Simulation summary

DFT-PBE run on SnMg2GeN4 [No. 7], under biaxial strain of +1.5% in the (100) plane finished: lattice parameter a = 5.329 angstrom, length of lattice vector b = 6.921 angstrom, c-axis lattice parameter = 5.829 angstrom, mass density = 4.572 g/cc, mean distance to the closest neighbouring atom = 1.993 angstrom, shortest bond length from Sn to its first coordination sphere = 2.066 angstrom
DFT-r2SCAN run on Sn4CuAu3 [No. 10] finished: lattice parameter a = 5.456 angstrom, length of lattice vector b = 4.322 angstrom, c-axis lattice parameter = 7.442 angstrom, mass density = 10.69 g/cc, mean distance to the closest neighbouring atom = 2.744 angstrom, conventional unit cell angle β = 90.34 deg
DFT-PBE run on BeGeBi2 [No. 160] finished: N(E) within ~0.2 eV of E_F = 0.174 states/eV per atom, average v_F = 6.375 10⁵ m/s
DFT-r2SCAN run on ThAl [Cmcm], +3.6% uniaxial strain along [100], other dimensions held finished: mean distance to the closest neighbouring atom = 2.944 angstrom, shortest bond length from Th to its first coordination sphere = 3.227 angstrom, largest Th–ligand distance in the first coordination shell = 3.369 angstrom
DFT-PBE run on CuVO4 [No. 74], uniaxial strain ∥ [001]: +2% finished: cell volume per atom = 12.1 Å3/atom
MACE-MPA-0 (machine-learned potential) run on Ga3InP3As [No. 8] finished: formation energy from the elements = -0.36 eV/atom
DFT-PBEsol run on tetragonal ZrO2, under biaxial strain of -1.2% in the (001) plane finished: cell volume per atom = 10.9 Å3/atom; vs experiment: unstrained ZrO2 (P42/nmc): volume 11.13 Å³/atom (diffraction)
SevenNet-l3i5+D3(BJ) (machine-learned potential) run on AlGa2ScS6 [No. 146] finished: wavenumber of the lowest-lying optical phonon at the Brillouin zone centre (negative if imaginary) = 83.55 1/cm
DFT-r2SCAN run on ScYN2 [P4/mmm] finished: elastic stiffness c13 = 94.93 GPa, elastic stiffness c33 = 371.9 GPa, elastic stiffness c44 = 147.8 GPa, Voigt-Reuss-Hill Poisson ratio ν_VRH = 0.195, polycrystalline longitudinal sound velocity = 8.580 km s⁻¹, polycrystalline shear wave velocity = 5.283 km s⁻¹
DFT-r2SCAN run on LiNi3AlO5 [C2/m] finished: maximum spin magnetic moment on a single atom = 1.660 μB
DFT-PBEsol run on WTi2VO8 [Cmm2] finished: N(E) within ~0.4 eV of E_F = 0.457 states/eV per atom, spin polarization near the Fermi level = 44.09 %, maximum spin magnetic moment on a single atom = 1.535 μB
DFT-PBEsol run on Ni2GeSi [No. 11], lattice fixed to that of Pt2GeSi finished: mean distance to the closest neighbouring atom = 2.401 angstrom, average distance from the Ni site to its 10 nearest neighbors = 2.707 angstrom
vdW-DF-cx run on delafossite CuRhO2 [R-3m] finished: hole effective mass (harmonic mean over directions) = 2.056 m_0
HSE06@PBE run on Zn3SeTe2 [No. 156], under biaxial strain of +2% in the (0001) plane finished: calculated min. direct gap = 1.470 eV
PET-MAD-S 1.6 (machine-learned potential) run on B2NP [No. 160], under biaxial strain of +1.6% in the (11-20) plane finished: E_strained − E_unstrained = 6.958 meV per atom, average in-plane stress (tensile positive) = 7.586 GPa
DFT-PBEsol run on GePtF6 [No. 166] (remark: doubtful) finished: cell volume per atom = 16.5 Å3/atom